{"compound": "tetragonal SiS2", "space_group": "I-42d", "system": "-1.6% biaxial strain in the (110) plane", "experiment": "unstrained SiS2 (bulk chain structure of edge-sharing tetrahedra, Ibam): highest zone-centre phonon 630 cm⁻¹ (Raman)", "method": "DFT (r2SCAN)", "remark": "without LO-TO splitting", "ω_max(Γ) [cm-1]": 554}
{"compound": "rhombohedral CdHg6S7", "space_group": "No. 160", "method": "PET-MAD-S 1.6 (machine-learned potential)", "remark": "without LO-TO splitting", "ω_max(Γ) [cm-1]": 283}